At the r2SCAN level, ordered PtGe0.25Si0.75 (P21/m) shows a formation energy of -0.6 eV per atom.
At the PBE level, InGaN2 (Cm) (remark: doubtful: it includes the strain energy of another functional's geometry) shows a formation energy of -0.1 eV per atom.
At the PBE+D3(BJ) level, ordered InSe0.5S0.5 (P-3m1) shows a formation energy of -0.5 eV per atom.
As measured, MoTe2 (P21/m) has a formation enthalpy of -84 kJ/mol, or -0.2902 eV/atom (powder, 298.15 K, quoted from O'Hare and Hope). According to PET-OMat-S (machine-learned potential), MoTe2 (Pa-3) has a formation energy of 0.1 eV per atom.
According to PET-OMat-S (machine-learned potential), pyrite-type ZnSe2 has a formation energy of -0.3 eV per atom.
According to PBEsol, Ba2Sr2HfNbTi2O12 (P-4m2) has a formation energy of -3.2 eV per atom.
At the MACE-MPA-0 (machine-learned potential) level, TiGeO4 (Cmmm) shows a formation energy of -2.5 eV per atom.
According to PET-MAD-S 1.6 (machine-learned potential), NaAlF4 (Cmcm) has a formation energy of -3.6 eV per atom.